Computed values

At the rSCAN level, Ba4CuAuBi2 in P4/mmm shows a m_e* of 0.16 m_e.

At the PBEsol level, MgZn3STe3 in R3m (remark: doubtful) shows a direction-averaged optical dielectric constant of 7.904 and an orientationally averaged refractive index in the long-wavelength limit of 2.812.

At the r2SCAN level, Ni8Zn5HgGe2 in Cmmm shows a volume per atom of 12.3 Å^3/atom.

According to MACE-MPA-0 (machine-learned potential), Ag₁₂Al₅In in P6̄2m has an E_f of -0.06 eV/atom.

At the PBEsol level, wolframite-type MgWO₄ (-0.5% uniaxial strain parallel to [010]) shows a m_e* of 2.30 m_e.

According to vdW-DF3-opt2, tetragonal YNbO4 in I41/a (+2% biaxial strain in the (001) plane) has a theoretical energy band gap of 3.83 eV. When unstrained YNbO4 (monoclinic fergusonite, C2/c) is measured, the band gap is 4.55 eV (powder, UV-vis diffuse reflectance).

According to LDA, BaMgPF in P4/nmm has a volume per atom of 20.8 Å^3/atom.

At the PBEsol level, L12 Fe₃Ge (-2% uniaxial strain parallel to [001]) shows a calculated density of 8.684 g/cm3, a mean nearest-neighbour distance of 2.521 Å, a shortest bond length from Ge to its first coordination sphere of 2.521 Å, a first-shell Ge bond distance (max.) of 2.557 Å and an average transverse strain of 0.898 %.

At the r2SCAN level, Zr₆CO₂ in P3̄1m (cell parameters taken from Ti₆CO₂) shows a mean nearest-neighbour distance of 2.100 Å and a mean distance d_avg of the 3 nearest atoms from the Zr site of 2.105 Å.

At the rVV10 level, C₁₆H₁₆N₂S₄ in P1̄ (remark: doubtful) shows a m_e* of 4.78 m_e.

At the MACE-MPA-0 (machine-learned potential) level, Y₈CoAg₂ in C2/m (remark: without LO-TO splitting) shows a highest phonon wavenumber at q = 0 (without LO–TO splitting) of 152 cm⁻¹.

At the HSE06 level, Cs₂MnF₅ in P4/mmm (remark: not the ground state) shows a theoretical energy band gap of 3.22 eV.